Calculated properties

According to GGA-PBEsol, NbSi3C4 in P3m1 has a N(E) within ~0.4 eV of EF of 0.314 states/eV per atom.

At the r²SCAN level, AgAl5 in #10 shows a N(E) within ~0.2 eV of EF of 0.340 states/eV per atom.

At the LDA level, CoNi2Sn2S2 in C2/m (remark: doubtful: the smearing may have much effect on the result) shows a N(E) within ~0.4 eV of EF of 0.636 states/eV per atom and a largest local magnetic moment (spin contribution) of 0.000 μB.

According to mBJ, MgSn4Se3Te2 in Cm (remark: doubtful) has an average electron effective mass of 0.24 m0.

According to MACE-MPA-0 (machine-learned potential), the CdO(110) surface in #225 (10.1 Å slab) has a surface energy of 1.09 J m-2. Experimentally, CdO (Fm-3m) has a mean surface energy of 0.5 J/m² (rough surface enthalpy from heat of dissolution of powder, heat of solution calorimetry).

According to GGA-PBEsol, the (001) surface of rock-salt TaC in Fm-3m (11.2 Å film) has a N(E) within ~0.2 eV of EF of 0.334 states/eV per atom.

At the PET-OMAD-S (machine-learned potential) level, the (100) surface of W3GeSi5 in Fmm2 (6.8 Å film) shows a surface energy of 2.18 J m-2.

According to GGA-PBE, a neutral Mg vacancy in rutile MgF2 in P42/mnm (under -1.6% of biaxial strain in the (001) plane, 24-atom cell) (remark: doubtful: the moment doesn't fit the electron count, so bands are partly filled on this k-mesh) has a M_tot per cell of 1.104 μB and a largest local magnetic moment (spin contribution) of 0.176 μB.

According to AM05, demicheleite-(I) (BiSI) has a formation energy from the elements of -0.44 eV atom⁻¹. Measurements on it find a formation enthalpy of -121.7 kJ/mol (powder, 298 K, EMF of concentration cells).

At the HSE06 level, the In2AlNP2(11-20) surface in #156 (5.8 Å slab) shows a theoretical bandgap of 1.50 eV.

At the GGA-PBE level, the ordered Mg0.5Zn0.5F2(100) surface in #113 (9.5 Å slab) shows an ionization energy of 8.95 eV.

At the HSE06@PBE level, a neutral Hg vacancy defect in montroydite (HgO) (supercell of 32 atoms) shows a theoretical gap between the highest occupied and lowest unoccupied levels of 1.622 eV.

At the GGA-PBEsol level, the Mg2SnZnO4(110) surface in #107 (6.5 Å slab) shows an ionization energy of 4.50 eV.

At the r²SCAN level, a neutral C vacancy defect in Ti3CN2 in #139 (vs. pure elements, 30 atoms/cell) shows a ΔEf of 1.43 eV.

According to LDA, the Ni(001) surface in #225 (3.5 Å slab) has a net magnetization of 0.72 μ_B/atom.

At the PBE+D3(BJ) level, TaSSe in #156 (remark: doubtful) shows a N(E) within ~0.4 eV of EF of 0.638 states/eV per atom.